DFT results

We ran vdW-DF on the (110) facet of TiTaGe2Si2 (F222) (d_slab = 4.2 Å) and found that its work function is 4.35 eV. When a sheet of HfTiTe10 (Amm2) (2 layers) is calculated with PBE+D3(BJ), the work function is 4.47 eV. When the (110) surface of MoAs (I41md) (8.2 Å film) is calculated with DFT (PBEsol), the work function is 4.46 eV. When the (001) surface of ε-FeSi (P213) (4.4 Å film) is calculated with r2SCAN meta-GGA, the work function is 4.34 eV. When the (110) facet of CsCl-type CoAl (d_slab = 7.9 Å) is calculated with r2SCAN meta-GGA, the work function is 4.94 eV. We ran DFT-LDA on the (100) surface of TiCuAl4 (P4/nmm) (4.0 Å film) and found that its work function is 4.02 eV. When the (11-20) facet of PtAs (P63/mmc) (d_slab = 7.8 Å) is calculated with DFT (PBE), the work function is 4.33 eV. When the (010) surface of orthorhombic PtSi (Pnma) (3.6 Å film) is calculated with r²SCAN+rVV10, the work function is 5.16 eV. In the lab, PtSi (Pnma) shows a work function of 5.4 eV (approximate mid-value of reported values). We ran vdW-DF-C09 on the (100) facet of NiAl (C2/m) (d_slab = 21.4 Å) and found that its work function is 4.32 eV. Measurements on NiAl (CsCl structure (B2), Pm-3m) find a work function of 4.81 eV ((110) face, photoemission low-energy cutoff). When the (100) facet of ordered Si1.5Ge0.5C (I-4m2) (d_slab = 9.8 Å) is calculated with DFT (PBE), the work function is 4.60 eV. We ran DFT-LDA on As substituting for Se (site 2 of 3) in a sheet of Sb2Se3 (8.33% As) and found that its work function is 5.00 eV. When the (100) facet of In (I4/mmm) (d_slab = 10.1 Å) is calculated with DFT (PBEsol), the work function is 3.87 eV. Experiment gives In (I4/mmm) a work function of 4.1 eV (approximate). When the (11-20) facet of TiMoAlC (P-3m1) (d_slab = 6.0 Å) is calculated with r2SCAN meta-GGA, the work function is 3.61 eV. We ran revPBE on the (11-20) facet of RuIr (R-3m) (d_slab = 5.4 Å) and found that its work function is 4.68 eV. When the (110) facet of rock salt ZnO (d_slab = 4.6 Å) is calculated with PBE+D3, the work function is 5.01 eV. In experiments on ZnO (wurtzite, P63mc), the work function is 4.5 eV (nominal, varies with doping and surface). We ran MS2 on the (010) facet of Pb5SnSe6 (C2/m) (d_slab = 6.4 Å) (remark: doubtful: the k-mesh, or the interpolation on it, may be too coarse) and found that its work function is 3.94 eV. When the (100) facet of ThCu2Ge2 (I4/mmm) (d_slab = 8.3 Å) is calculated with DFT (PBEsol), the work function is 4.12 eV. We ran BLYP on the (010) facet of WTiSi2 (P-6m2) (d_slab = 7.4 Å) and found that its work function is 3.63 eV. We ran revPBE on the (100) surface of Nb2AsP (Imm2) (10.2 Å film) and found that its work function is 4.45 eV. We ran rev-vdW-DF2 on the (10-11) facet of Li2AgGe (R-3m) (d_slab = 7.7 Å) and found that its work function is 3.70 eV. When a (0001) film of Te (about 14 Å thick, with S for the outermost Te) is calculated with HSEsol (remark: doubtful: this k-mesh is coarse for a metal), the work function is 5.64 eV. We ran DFT-LDA on a (010)-oriented slab of NiTi (thickness ≈ 10 Å) and found that its work function is 4.53 eV. When the (010) facet of PdNiGe2 (Pmc21) (d_slab = 18.0 Å) is calculated with DFT (PBE), the work function is 4.31 eV. When the (001) facet of bcc Fe (Im-3m) (d_slab = 14.2 Å) is calculated with WC, the work function is 3.96 eV. When the (001) surface of Fe (Im-3m) is measured, the work function is 4.68 eV (bcc, single crystal, (001) face).